Calculated properties

Compound  Space group  Case  measured  Method  Remark  Result
RbAg2PS2Se2  C2  Pb substituting for Ag, 1 in 8  -  TPSSh  -  calculated largest spacing between adjacent energy levels near the Fermi level 0.950 eV; calculated electronic gap between occupied and empty levels 0.773 eV; total spin magnetic moment of the cell 1 μB; max. atomic spin moment ms 0.208 μB
Ga6AlAs4Sb3  P1, triclinic  -  -  DFT-PBEsol  -  calculated largest spacing between adjacent energy levels near the Fermi level 0.215 eV; calculated electronic gap between occupied and empty levels 0.215 eV
CdHg5S6  P1, triclinic  point defect Ag_Cd, 1 in every 4 substituted  -  DFT (LDA)  -  calculated largest spacing between adjacent energy levels near the Fermi level 0.912 eV; calculated electronic gap between occupied and empty levels 0.000 eV
KIn2ClBr2  I4/mmm, tetragonal  point defect Sr_K, 1 in every 5 substituted  -  DFT-HSE06  -  calculated largest spacing between adjacent energy levels near the Fermi level 2.321 eV; calculated electronic gap between occupied and empty levels 0.000 eV
AsSe2  C2/m, monoclinic  point defect S_Se (site 3 of 4), 1 in every 24 substituted  -  r²SCAN+D3(BJ)  -  calculated largest spacing between adjacent energy levels near the Fermi level 0.757 eV; calculated electronic gap between occupied and empty levels 0.757 eV
rhombohedral BaBiO3  R-3  -  -  OFR2  -  calculated largest spacing between adjacent energy levels near the Fermi level 0.202 eV; calculated electronic gap between occupied and empty levels 0.202 eV
YGaI4  C2/m, monoclinic  neutral point defect Vac_I (next to 2 Ga and 1 Y), cell size N_atoms = 36  -  RS-DDH  doubtful: the k-mesh, or the interpolation on it, may be too coarse  calculated largest spacing between adjacent energy levels near the Fermi level 1.812 eV
MgHg2ZnS4  R3m, rhombohedral  -  -  r²SCAN+rVV10  -  calculated largest spacing between adjacent energy levels near the Fermi level 0.954 eV; calculated electronic gap between occupied and empty levels 0.954 eV
NiAs-type MgTe  P63/mmc  -  MgTe (F-43m): band gap 3.6 eV  DD-r²SCANH  -  calculated largest spacing between adjacent energy levels near the Fermi level 1.877 eV; calculated electronic gap between occupied and empty levels 1.877 eV
Al2PBi  I-42d, tetragonal  point defect Si_P, 1 in every 8 substituted  -  DFT-HSE06  -  calculated largest spacing between adjacent energy levels near the Fermi level 1.237 eV; calculated electronic gap between occupied and empty levels 0.000 eV
Sn5O6  P2_1/c, monoclinic  point defect Se_O (site 2 of 3), 1 in every 24 substituted  -  r²SCAN+rVV10  -  calculated largest spacing between adjacent energy levels near the Fermi level 1.835 eV; calculated electronic gap between occupied and empty levels 1.835 eV
K2H2MnOF5  P21/m  neutral F vacancy (next to 1 H and 1 Mn), 44-atom cell  -  DFT-PBEsol  not the ground state  calculated largest spacing between adjacent energy levels near the Fermi level 0.678 eV; calculated electronic gap between occupied and empty levels 0.045 eV